First-principles data

At the r2SCAN+rVV10 level, ScInS3 in R3m (temperature: 300) shows a lattice thermal conductivity in its best direction at 300 K by the Boltzmann equation in r2SCAN of 13.88 W/(m K), a mean lattice thermal conductivity with one isotope of each element at 300 K by the Boltzmann equation in r2SCAN of 10.02 W/(m K), a share of the heat-carrying phonons' scattering that is by four-phonon collisions at 300 K by the Boltzmann equation in r2SCAN of 8.9 %, a free path beyond which half of the heat is carried at 300 K by the Boltzmann equation in r2SCAN of 46.0 nm, a lattice thermal conductivity along a at 300 K by the Boltzmann equation in r2SCAN of 13.88 W/(m K) and a lattice thermal conductivity along b at 300 K by the Boltzmann equation in r2SCAN of 13.88 W/(m K).

At the r2SCAN+D4 level, Sc2GeCl2 in R-3m shows a shear modulus of 17 GPa and a Young's modulus of 43 GPa.

At the Boltzmann equation in the hybrid HSE06 level, Cd2SnGeP4 in I-4 shows a share of the lattice thermal conductivity that is tunnelling between modes at 300 K by the Boltzmann equation in HSE06 of 0.00 %, a ratio of the best direction's lattice thermal conductivity to the worst's at 300 K by the Boltzmann equation in HSE06 of 1.06, a lattice thermal conductivity in its worst direction at 300 K by the Boltzmann equation in HSE06 of 14.91 W/(m K), a mean width of the phonons, as a share of their frequency, at 300 K by the Boltzmann equation in HSE06 of 0.60 % and a mean lattice thermal conductivity in HSE06 at 300 K of 15.5 W/(m K).

According to HSE, orthorhombic perovskite LaGaO3 has a theoretical band gap of 5.51 eV. In experiments on it, the band gap is 4.4 eV (orthorhombic perovskite).

At the r²SCAN level, Hf5N2 in C2/c shows a density of 13.26 g/cm³, an energy above competing phases of 24 meV/atom, a cohesive energy of 7.07 eV/atom and a states at Fermi level of 0.56 per eV per atom.

At the r2SCAN+rVV10 level, TmMoO4F in P21/c shows a density of 6.23 g/cm³ and an energy above competing phases of -2 meV/atom.

According to r²SCAN, In2AlP3 in I-4m2 has a depth of absorption at 30.4 nm by TDDFT of 48.0 nm, a depth of absorption at 58.4 nm by TDDFT of 33.8 nm, a reflectance at 30.4 nm by TDDFT of 0.10 % and a reflectance at 58.4 nm by TDDFT of 2.8 %.

At the Boltzmann equation in PET-MAD, on a structure that the potential relaxed and DFT didn't level, AgGaS2 in I-42d (temperature: 300) shows a share of the lattice thermal conductivity that is tunnelling between modes at 300 K by the Boltzmann equation in a learned potential of 14.23 %, a share of the heat-carrying phonons' scattering that is by four-phonon collisions at 300 K by the Boltzmann equation in a learned potential of 31.0 %, a free path beyond which half of the heat is carried at 300 K by the Boltzmann equation in a learned potential of 8.2 nm, a lattice thermal conductivity along a at 300 K by the Boltzmann equation in a learned potential of 0.88 W/(m K), a lattice thermal conductivity along b at 300 K by the Boltzmann equation in a learned potential of 0.88 W/(m K) and a lattice thermal conductivity along c at 300 K by the Boltzmann equation in a learned potential of 0.86 W/(m K). In the lab, it shows a thermal conductivity of 1.5 W/(m K) (in the basal plane, 300 K) and a thermal conductivity of 1.4 W/(m K) (along c, 293 K).

At the r²SCAN level, LaMg2Ga4 in Immm shows a magnetic moment of 0.00 μB per atom.

At the phonons alone in PBEsol, with the spins held in order, at 300 K level, Fe6Si2B in P-62m shows a phonon-limited mean free path of electrons at 300 K of 8.5 nm and a phonon-limited resistivity at 300 K of 27.17 μΩ cm.

According to r2SCAN+rVV10, Rb2MgSnTe4 in I-42m has a shear modulus of 13 GPa and a Young's modulus of 31 GPa.

According to r2SCAN+rVV10, La2O2(CO3) in Ama2 has a magnetic moment of 0.00 μB per atom.